Benchmark for HoMn6Ge6 (P6/mmm)

Lattice constant a
- calculated, PBE: 5.182 Å
- expt.: 5.23 Å

Lattice constant c
- calculated, PBE: 8.121 Å
- expt.: 8.155 Å